First-principles data

compound, space group, system, functional, result, experiment
monoclinic Ni1 Pd1 Si4 Ti2, #6, at a pressure of 3 GPa, PBE, density of states within about 0.2 eV of the Fermi level 0.432 states/eV per atom, -
orthorhombic Al2 Ta1 Ti1, #47, at a pressure of 6 GPa, PBEsol, volume 15 Å³/atom, -
tetragonal Mn1 Pd1 Sb1, #119, at the lattice parameters of CuMnSb, SCAN, density of states within about 0.4 eV of the Fermi level 0.372 states/eV per atom; largest spin moment on one atom 4.095 μB, "unstrained Mn1 Pd1 Sb1 (F-43m): ordered moment 3.95 μB (for Mn, XMCD sum rules)"
trigonal B1 Ga1 P2, #156, "(0001) plane strained biaxially by +1.6%, remaining dimensions unchanged", PBE+D3(BJ), electron effective mass 0.33 m_e, -